Computed values

PBEsol run on CdHg5S5Se [P3m1] finished: cell parameter a = 4.188 Å, c lattice constant = 20.53 Å
HSE06@PBE run on Br2Cs2I4Sn(101) slab [I4/mmm], slab thickness = 20.5 Å finished: calculated energy gap = 1.30 eV; vs measured: Br2Cs2I4Sn (alloy, Fm-3m): band gap = 1.4 eV (film, from diffuse reflectance spectra)
rev-vdW-DF2 run on Fe3Ge2Rh3Si [P-6] (remark: doubtful: it includes the strain energy of another functional's geometry) finished: alloy formation enthalpy from the P-62m parent compounds FeRhGe and FeRhSi = 6.750 meV/atom
r²SCAN run on lithium molybdenum carbide (LiMoC2) [R-3m], W(Mo) defect, on 1 of 7 sublattice sites finished: substitution energy = -0.19 eV
r²SCAN run on titanium vanadium nitride (Ti2VN3) [I4/mmm] finished: cell parameter a = 2.965 Å, c lattice constant = 12.64 Å, D_calc = 5.642 g/cm³, mean nearest-neighbor separation = 2.062 Å, shortest interatomic contact = 2.025 Å
r²SCAN run on scandium aluminate [R3c], neutral V(Sc) defect, 40-site supercell finished: total spin moment per cell = 3 μB, max. atomic spin moment m_s = 0.508 μB
PBEsol run on intermetallic Rh2Sn [Pnma] finished: calculated energy gap = 0.00 eV
PBEsol run on barium cadmium antimonide (BaCd2Sb2), (10-11)-oriented film, around 7 Å in thickness, indices relative to the ordered structure's axes, outermost Ba exchanged for Ca finished: mean nearest-neighbor separation = 2.924 Å, geometric thickness (center to center of the outermost atoms) = 4.298 Å, substituent–host NN distance in the slab = 3.218 Å
PBE run on germanium oxide [P43212] (remark: doubtful: it includes the strain energy of another functional's geometry) finished: formation energy per atom = -1.55 eV atom⁻¹; vs measured: GeO2 (phase not stated): formation enthalpy = -580 kJ/mol (298 K)
PBE run on SiC [P3m1], P substituting for C (site 5 of 5), 1 in 20 (remark: doubtful) finished: total spin moment per cell = 0.243 μB, max. atomic spin moment m_s = 0.004 μB
vdW-DF-cx run on yttrium oxyiodide [P4/nmm] finished: cell volume per atom = 23.2 Å^3/atom
PET-MAD-S 1.6 (machine-learned potential) run on FN2RbW [P4/mmm] finished: Voigt–Reuss–Hill shear modulus = 114.3 GPa, VRH Young's modulus = 273.8 GPa, elastic stiffness c11 = 467.5 GPa, elastic stiffness c12 = 84.09 GPa, elastic stiffness c13 = 38.42 GPa, elastic stiffness c33 = 213.2 GPa
PBEsol run on α-quartz silicon dioxide [P3121], Sb(Si) defect, 16.7% Sb-doped finished: cell parameter a = 4.997 Å, c lattice constant = 5.754 Å, mean dopant–neighbour distance over the 4 closest atoms = 1.989 Å, relative variation of the volume per atom = 5.930 %
PBE run on lithium gallium aluminum oxide (Li3GaAl2O6) [C2/m] finished: cell volume per atom = 8.7 Å^3/atom
revPBE run on ordered Hf0.5Ti0.5O2(010) slab [P21212], slab thickness = 5.1 Å finished: EA = 3.38 eV
PET-OMat-S (machine-learned potential) run on manganese cobalt arsenide (MnCoAs) [Pmm2] finished: formation energy per atom = -0.17 eV atom⁻¹
PBE run on ruthenium nickel silicide (RuNiSi2) [P21], (001) surface plane, slab thickness = 4.6 Å finished: electron work function = 4.40 eV
PBEsol run on Ti3Ta2Si3 [Ama2], neutral Ti-on-Ta antisite (15-fold site), 32-atom cell finished: mean radial displacement of the defect's first coordination shell (positive outward) = 0.000 Å, largest atomic shift in the host crystal = 0.039 Å
PBE run on gold [Cmcm], Ag(Au) defect, +0.8% equibiaxial strain parallel to (11-20), Ag doping level 12.5% finished: cell length b = 5.101 Å, c lattice constant = 4.912 Å, mean dopant–neighbour distance over the 12 closest atoms = 2.943 Å
PBEsol run on intermetallic RuCoCuAl3(010) slab [Amm2], slab thickness = 6.2 Å (remark: doubtful: it includes the strain energy of another functional's geometry) finished: surface energy = 2.02 J/m2
PBEsol run on Mn2S4Si olivine, Au(Mn) defect (site 2 of 2), on 1 of 8 sublattice sites finished: calculated gap between the highest occupied and lowest unoccupied levels = 0.000 eV
AM05 run on yttrium niobate [P2/c] finished: formation energy per atom = -3.24 eV atom⁻¹
PBEsol run on Si2CGe [R3m], (11-20) surface, 5.1 Å film finished: mean nearest-neighbor separation = 2.060 Å, slab thickness d between the centres of the outermost atoms = 4.654 Å, shortest interatomic contact = 1.793 Å
AM05 run on ordered PbSe0.5S0.5 [P4/mmm] finished: incompressibility = 53 GPa